DFT results

## NaLu5C2O4 (Cmmm)
DFT (r2SCAN) results
volumetric mass density: 10.20 g/cm^3
formation energy ΔEcp relative to the most competing phases: 6 meV/atom
cohesive energy per atom: 6.49 eV atom⁻¹
electronic DOS g(EF): 0.03 per eV per atom

## Pb(AsF6)F (C2/m)
r2SCAN+rVV10 results
V/N: 14.3 Å³/atom
lab value: Pb(AsF6)F (P-1): volume = 13.17 Å³/atom (diffraction)

## RbBF4 (I41/amd)
DFT (r2SCAN) results
magnetic moment per atom: 0.00 μB/atom

## K2NaAgF6 (Fm-3m)
hybrid DFT (HSE06) results
V/N: 15.7 Å³/atom

## SrMg2N2 (P-3m1)
HSEsol results
enthalpy of formation: -0.80 eV atom⁻¹

## Sr(OH)Cl·H2O (Cm)
DFT (r2SCAN) results
magnetic moment per atom: 0.00 μB/atom

## Li2TcBr6 (C2/m)
r2SCAN+rVV10 results
maximum local moment m_max: 1.97 Bohr magnetons
spontaneous magnetization: 0.00 T
abs((N_↑ − N_↓)/(N_↑ + N_↓)) at EF: 0.0 %
E(lowest non-FM order) − E(FM): -6 meV per magnetic atom

## CsRbZrF6 (P63mc)
hybrid DFT (HSE06) results
computed band gap Eg: 9.29 eV